compound, symmetry, system, method, result, experiment
B3 MgTe, -, +2% uniaxial strain along [110], PBEsol, lowest optical phonon frequency at Γ (imaginary shown as negative) 233.9 1/cm; average κ_L at room temperature 11.48 W/(m·K); orientation-averaged phonon thermal conductivity at room temperature for isotopically pure material 11.85 W/(m·K), -
SnSe2O6, P21/c, -1.2% biaxial strain in the (100) plane, SevenNet-l3i5 (machine-learned potential), lowest optical phonon frequency at Γ (imaginary shown as negative) 30.83 1/cm, -
Heusler NbCo2Al, -, +4.5% shear strain between [001] and [110], HSE06, lowest optical phonon frequency at Γ (imaginary shown as negative) 195.3 1/cm, -
Mg2ScPd3, P4/mmm, +3% uniaxial strain along [110], r2SCAN, lowest optical phonon frequency at Γ (imaginary shown as negative) 83.97 1/cm, -
BaAgZnGa2, I-4m2, -, PET-MAD-S 1.6 (machine-learned potential), lowest optical phonon frequency at Γ (imaginary shown as negative) 53.95 1/cm, -
KAlSnO4, I-4, -, PBEsol, lowest optical phonon frequency at Γ (imaginary shown as negative) 93.43 1/cm; one-third of the trace of the high-frequency dielectric tensor 2.807; static refractive index n(0) averaged over directions 1.675; birefringence (n_e − n_o) -0.005, -
Nb5Ge, Cmmm, -, PET-OMat-S (machine-learned potential), lowest optical phonon frequency at Γ (imaginary shown as negative) 91.60 1/cm, -
BaPb2Te3, P-3m1, -, r2SCAN, lowest optical phonon frequency at Γ (imaginary shown as negative) 30.00 1/cm, -
NaTaN2, R-3m, at 2.5 GPa, PBEsol, lowest optical phonon frequency at Γ (imaginary shown as negative) 83.58 1/cm, -
Cr2InB2, Cmmm, +4.5% uniaxial strain along [010], PBEsol, lowest optical phonon frequency at Γ (imaginary shown as negative) 96.26 1/cm, -
RhB, P63/mmc, -, r2SCAN, lowest optical phonon frequency at Γ (imaginary shown as negative) 209.3 1/cm, -
marcasite-type FeSe2, Pnnm, +1% biaxial strain in the (010) plane, PBEsol, lowest optical phonon frequency at Γ (imaginary shown as negative) 147.8 1/cm; average κ_L at room temperature 26.56 W/(m·K); orientation-averaged phonon thermal conductivity at room temperature for isotopically pure material 31.38 W/(m·K), "unstrained FeSe2 (Pnnm): thermal conductivity 7.96 W/(m K) (polycrystal, 99.7% dense, 300 K, less the electrons' part, laser flash)"